DFT results

Q: What does PBEsol give for the point defect Bi_{Ge} (site 4 of 5) in GeSi [Cm] (Bi doping level: 10%)?
A: The calculated largest gap near EF is 0.226 eV and the calculated HOMO-LUMO gap is 0.000 eV.
As measured, Si0.5Ge0.5 (alloy, amorphous) has an optical gap of 1.45 eV (film, hydrogenated a-Si,Ge:H, about 50 at.% Ge, glow discharge, Tauc plot).

Task: estimate the r²SCAN result for the neutral point defect V_{O} (site 3 of 4) in MnO2Zn [P1] (32-atom supercell, referenced to the pure elements) (remark: doubtful: it includes the strain energy of another functional's geometry).
Answer: defect formation enthalpy ΔHf 4.27 eV

Q: What does PBE give for the point defect Br_{S} in a sheet of S2Sn (1/24 substitution) (remark: doubtful)?
A: The substitution energy E_sub is -0.15 eV.

Task: estimate the MACE-MPA-0 (machine-learned potential) result for Al4GaInN6 [Cm].
Answer: formation energy from the elements -1.03 eV per atom

Task: estimate the PBEsol result for the neutral point defect V_{Zr} in Ba2O6TiZr [Fm-3m] (40-atom supercell) (remark: doubtful: the moment doesn't fit the electron count, so bands are partly filled on this k-mesh).
Answer: calculated largest gap near EF 2.232 eV and calculated HOMO-LUMO gap 0.000 eV
Measurements on undoped Ba2O6TiZr (alloy, Pm-3m) find a band gap of 3.3 eV (diffuse reflectance).

Q: What does HSE06@PBE give for the (100) surface of matlockite-type BaFI [P4/nmm] (9.2 Å film)?
A: The IP is 5.84 eV.

Q: What does PBE give for a NiAs-type TeZr(11-20) slab [P63/mmc] (film thickness 7.5 Å)?
A: The surface energy σ is 0.81 J/m².

Task: estimate the LDA result for a CdHgS2(11-20) slab [P3m1] (film thickness 8.4 Å).
Answer: IP 6.15 eV

Task: estimate the PBE result for a 3C-Ag(001) slab (film thickness 6.2 Å).
Answer: mean distance to the closest neighbouring atom 2.903 Å, film thickness (nucleus to nucleus) 4.062 Å and shortest interatomic distance 2.903 Å

Task: estimate the HSE06@PBE result for a BiLiSeTe(100) slab [Pmn21] (film thickness 8.9 Å).
Answer: IP 5.14 eV

Task: estimate the MACE-MPA-0 (machine-learned potential) result for PbCrO4 [Cmmm] (remark: without LO-TO splitting).
Answer: highest optical phonon frequency at Γ 618 cm⁻¹
As measured, PbCrO4 (P21/c) has a highest zone-centre phonon of 879 cm⁻¹ (295 K, Raman scattering).

Task: estimate the HSE06 result for Al5AsP4 [R3m].
Answer: calculated minimum vertical band gap 3.111 eV

Task: estimate the WC result for a TeZn(110) slab [F-43m] (film thickness 4.4 Å).
Answer: EA 2.99 eV
In the lab, TeZn (F-43m) shows an electron affinity of 3.5 eV (300 K).

Task: estimate the PET-OMat-S+D3(BJ) (machine-learned potential) result for As2Ga4InP3 [P1].
Answer: longitudinal sound speed in the polycrystalline material 5.119 km/s, isotropic aggregate VS 2.901 km/s and Debye temperature derived from elastic moduli 341.5 K

Task: estimate the optB88-vdW result for a sheet of Hf4S3Se5 [Cm] (1 layer).
Answer: hole eff. mass (directional harmonic avg.) 0.189 m0

Task: estimate the PBE result for the neutral point defect V_{N} (site 2 of 4) in InN6Sc4Y [Cmmm] (24-atom supercell, referenced to the pure elements).
Answer: defect formation enthalpy ΔHf 1.81 eV

Task: estimate the HSE06 result for a Hg2S4SeZn3(11-20) slab [R3m] (film thickness 4.0 Å).
Answer: calculated band gap Eg 2.87 eV

Task: estimate the PBE result for Mo2NbW2 [C2/m].
Answer: shortest interatomic distance 2.733 Å

Task: estimate the PBEsol result for the (11-20) surface of CaZn2Sb2 [P-3m1] (4.4 Å film).
Answer: mean distance to the closest neighbouring atom 2.724 Å, film thickness (nucleus to nucleus) 2.788 Å and shortest interatomic distance 2.628 Å

Q: What does r²SCAN give for the neutral point defect V_{Sb} in AlIn3P3Sb [R3m] (32-atom supercell)?
A: The average outward breathing displacement of the defect's nearest neighbours is -0.258 Å and the maximum host-atom displacement Δr_max is 0.524 Å.

Q: What does RPBE give for AsGa3Sb2 [P3m1] (remark: doubtful)?
A: The D(E) averaged from about 0.4 eV below to about 0.4 eV above EF is 0.039 states/eV per atom.

Q: What does PBEsol give for Ga2NP [R3m]?
A: The formation energy from the elements is -0.24 eV per atom.

Task: estimate the LDA result for the point defect S_{I} in CsHIK [P4mm] (1/8 substitution).
Answer: total magnetization of the cell 1 μ_B and largest local spin magnetic moment μ_spin 0.106 μ_B

Task: estimate the PBE result for the point defect Pb_{In} in Ga2InP2Sb [P3m1] (1/4 substitution).
Answer: unit-cell edge length a 4.063 Å, lattice constant c 10.64 Å, average distance from the dopant site to its 4 nearest neighbors 2.985 Å and ΔV/V (per-atom volumes) -1.524 %